We ran r2SCAN meta-GGA on zinc-blende CaTe and found that its volumetric mass density is 3.14 g/cm3 and its atomisation energy per atom is 3.82 eV atom⁻¹. Experiment gives CaTe (B1, Fm-3m) a density of 4.33 g/cm³. Experiment gives CaTe (Fm-3m) a cohesive energy of 662 kJ/mol (heats of formation).
When ThTe2 (space group R-3m, rhombohedral) is calculated with r2SCAN+rVV10, the ΔHf is -1.3 eV atom⁻¹.
We ran r2SCAN meta-GGA on Lu2O2(SO4) (space group C2/c, monoclinic) and found that its magnetization M is 0.0 Bohr magnetons per atom.
When Ni(OH)2 (space group P-3m1, trigonal) is calculated with r2SCAN+rVV10, the maximum atomic magnetic moment μ_max is 1.68 Bohr magnetons, the Js is 0.00 T and the lowest energy among non-FM spin configurations, referenced to FM is -2 meV per magnetic atom. When it is measured, the ordered moment is 2 μB (beta, brucite type, powder, for Ni, neutron diffraction).
We ran r2SCAN meta-GGA on BiFeO3 (space group P2/c, monoclinic) and found that its ΔHf is -1.5 eV atom⁻¹.
When MgOs2Si (space group P4/mmm, tetragonal) is calculated with GGA-PBE, the ΔHf is -0.1 eV atom⁻¹.
When SnMoO4 (space group P2/c) (no spin) is calculated with r2SCAN meta-GGA, the volumetric mass density is 4.97 g/cm3 and the atomisation energy per atom is 5.22 eV atom⁻¹.
We ran r2SCAN meta-GGA on MgNiSn (space group Pnma, orthorhombic) and found that its magnetization M is 0.0 Bohr magnetons per atom.
We ran r2SCAN+rVV10 on Tl2HgF4 (space group I4/mmm, tetragonal) and found that its magnetization M is 0.0 Bohr magnetons per atom.
When Hg3TeI (space group C2/m, monoclinic) is calculated with G0W0 with spin-orbit coupling, the computed band gap Eg is 1.1 eV.
When LiCoPdF6 (space group Cmmm, orthorhombic) is calculated with r2SCAN meta-GGA, the volume is 12 Å³ per atom.
When Mn3Fe2WO9 (space group P63cm, hexagonal) is calculated with r2SCAN meta-GGA, the volume is 11 Å³ per atom.
We ran HSEsol on CsNaS (space group P4/nmm, tetragonal) and found that its computed direct band gap is 3.66 eV, its volumetric mass density is 3.56 g/cm3 and its formation energy ΔEcp relative to the most competing phases is -37 meV/atom.
When Li2Y2Co15 (space group P1, triclinic) is calculated with r2SCAN meta-GGA, the magnetization M is 1.3 Bohr magnetons per atom.
When MgZnTeSe (space group Cc) is calculated with HSEsol, the volume is 27 Å³ per atom.
When CuScTe2 (space group C2/m, monoclinic) is calculated with r2SCAN meta-GGA, the volume is 26 Å³ per atom.
When NbSeI (space group R3m, rhombohedral) is calculated with r2SCAN+rVV10, the volumetric mass density is 6.23 g/cm3, the formation energy ΔEcp relative to the most competing phases is -27 meV/atom and the atomisation energy per atom is 4.56 eV atom⁻¹.
When Ta5As4 (space group I4/m, tetragonal) is calculated with GGA-PBE, the computed band gap Eg is 0.0 eV.
When W2Ni3As (space group P63/mmc, hexagonal) is calculated with r2SCAN meta-GGA, the elastic shear modulus is 137 GPa and the Young's modulus of elasticity is 352 GPa.
We ran PBEsol+DMFT at 600 K with a fixed double counting, paramagnetic on ScZr7Co16In8 (space group Fm-3m, cubic) (double counting: fixed, kelvin: 600) and found that its DMFT-calculated electronic gap of the paramagnet is 0.0 eV, its mass renormalisation factor within DMFT is 2.1, its γ per formula unit (DMFT) is 259.3 mJ/(mol K²), its largest PM-state long-lived site magnetic moment along one axis calculated with DMFT is 0.5 Bohr magnetons and its maximum instantaneous local moment along a single axis (DMFT) is 1.49 Bohr magnetons.
We ran G0W0@r2SCAN on inverse perovskite LiBaH3 and found that its computed Eg,dir − Eg (G0W0, no excitonic effects) is 0.38 eV.
When Li3MnFe2F12 (space group P21/c) is calculated with r2SCAN+U (remark: the magnetic order is undecided), the magnetization M is 0.2 Bohr magnetons per atom.
When LiV2F5 (space group Imm2) is calculated with r2SCAN+U, the ΔHf is -3.0 eV atom⁻¹.
When Sr2Be2SbAs3 (space group Cm, monoclinic) is calculated with HSE06 hybrid DFT, the computed band gap Eg is 0.2 eV.